First-principles data

Crystal, Space group, Case, observed, Functional, Remark, Calculated E_gap [eV]
AgSrAs, P6_3/mmc, start: HSE06, -, GW (G₀W₀@HSE06), -, 0.4
AlIn2F5, P4/mmm, -, -, r2SCAN meta-GGA, -, 2.9
BaMg2Si2, I4/mmm, -, -, DFT (PBE), -, 0.0
(C2H6O)(Cl2), P2/c, -, -, r2SCAN+D4, -, 2.5
AlBaBO4, I-4, -, -, r2SCAN meta-GGA, -, 4.9
Al2NiThSi, I4mm, -, -, r2SCAN meta-GGA, -, 0.0
BI3 (triiodoborane), P6_3/m, -, -, HSE06+D3, -, 3.5
HfHgS2, R-3m, -, -, HSE06 hybrid DFT, -, 0.5
ZrS2 (zirconium disulphide), P4_2/nmc, -, "ZrS2 (1T octahedral layered, P-3m1): band gap = 1.68 eV", HSE06 hybrid DFT, -, 2.5
V2O5 (vanadia), C2/m, -, V2O5 (phase not stated): optical gap = 2.2 eV (undoped), HSE06 hybrid DFT, -, 3.6
GaNd2Ge2, Cmcm, -, -, r2SCAN meta-GGA, 4f levels left out, 0.0
BaSb2O6 (barium metaantimonate), P-31m, -, -, G0W0 with spin-orbit coupling, -, 5.7
HgCl2 (mercury dichloride), Cmc2_1, -, HgCl2 (Pnma): band gap = 4.4 eV, HSE06 hybrid DFT, -, 4.0
Cu4WSe5, I-4, -, -, HSE06 hybrid DFT, -, 1.9
TlMn3AlO8, Cm, -, -, HSE06 hybrid DFT, -, 1.8
OsTaSi, F-43m, -, -, r2SCAN meta-GGA, -, 0.0
Pb2SbTe2, R-3m, -, -, r2SCAN+rVV10, -, 0.5
Mo2SiSe6, P2, -, -, HSE06 hybrid DFT, -, 1.9
Ba2SmInSe5, Cmc21, -, -, GW (G₀W₀@r2SCAN), 4f levels left out, 2.4
double perovskite OsCrCa2O6, -, -, -, r2SCAN+U, -, 0.8
LuCaNaF6, P3, -, -, r2SCAN meta-GGA, -, 8.1
PtAcSb, F-43m, -, -, optB86b-vdW, -, 0.0
AgLu4Na3O8, R-3m, -, -, HSE06 hybrid DFT, -, 3.7
Sn2Rb3HO3, P-3m1, start: HSE06, -, GW (G₀W₀@HSE06), -, 3.7
CsAgF3, I4/mcm, -, -, HSE06 hybrid DFT, -, 2.0
ordered Ta0.5Nb0.5ON, P2_1, -, -, r2SCANh, -, 2.8
SnBaAg2S4, I-42m, -, "SnBaAg2S4 (orthorhombic, I222): band gap = 1.77 eV (single crystal)", HSE06 hybrid DFT, -, 1.3
Tl2ZnF4, I4/mmm, -, -, HSE06 hybrid DFT, -, 4.8
GaMo2C MAX phase, -, -, "band gap = 0 eV (MAX phase, a metal, no gap)", DFT (PBE), -, 0.0
Fe4Mn5Si3, P-3m1, -, -, r2SCAN meta-GGA, -, 0.0
ThPS, P4/nmm, -, "band gap = 0 eV (metallic, no gap)", r2SCAN+rVV10, -, 0.0
Ba3Cs2S4, C2/m, -, -, r2SCAN+rVV10, -, 2.0